First-principles data

DFT (PBEsol) gives Pb3Zr2HfO9 [P3m1] a V/N of 14.4 Å³/atom.

optPBE-vdW gives rhombohedral Zn$_{3}$RuCa$_{2}$ [R$\bar{3}$m] a V/N of 19.2 Å³/atom.

r2SCAN meta-GGA gives monoclinic silver plumbite (Ag$_{2}$PbO$_{2}$) [C2/c] a V/N of 17.7 Å³/atom. In experiments on it, the volume is 17.30 Å³/atom (diffraction).

r2SCAN meta-GGA predicts that Cs6OTe2 [P-3m1] has a V/N of 43.1 Å³/atom.

rVV10 gives trigonal Ti$_{2}$HfS$_{6}$ [P$\bar{3}$1m] (-1% biaxial strain in the (0001) plane) a V/N of 20.3 Å³/atom.

r2SCAN meta-GGA predicts that monoclinic Nb$_{3}$Ta$_{3}$As$_{3}$Sb$_{2}$P [C2] has a V/N of 18.5 Å³/atom.

SCAN+rVV10 predicts that AgAuSn2 [P4/mmm] has a V/N of 21.2 Å³/atom.

r2SCAN meta-GGA predicts that Na2TlNbO4 [I-42m] (-1% biaxial strain in the (001) plane) has a V/N of 16.5 Å³/atom.

DFT (PBEsol) predicts that orthorhombic CuAu [Pmmn] has a V/N of 14.3 Å³/atom. When CuAu (P4/mmm) is measured, the volume is 14.39 Å³/atom (diffraction).

DFT-LDA gives CuAu-ordered AlGaAs$_{2}$ [P$\bar{4}$m2] (-2.25% biaxial strain in the (100) plane) a V/N of 21.9 Å³/atom.

MACE-MPA-0 (machine-learned potential) predicts that rhombohedral MoLi$_{2}$NaF$_{6}$ [R$\bar{3}$] (-3% uniaxial strain along [0001]) has a V/N of 12.8 Å³/atom.

DFT (PBEsol) gives tetragonal CoRuSrAs$_{2}$ [I$\bar{4}$m2] a V/N of 18.5 Å³/atom.

GFN1-xTB (tight binding) gives tetragonal Al$_{4}$PAs$_{3}$ [P$\bar{4}$m2] a V/N of 21.6 Å³/atom.

r2SCAN+rVV10 predicts that trigonal Ge$_{2}$P$_{2}$Te$_{5}$ [P$\bar{3}$m1] has a V/N of 26.2 Å³/atom.

r2SCAN meta-GGA gives orthorhombic Sc$_{3}$La$_{2}$P$_{4}$As [Imm2] a V/N of 22.9 Å³/atom.

HSEsol predicts that ZrNb3C4 [Pmmm] has a V/N of 11.3 Å³/atom.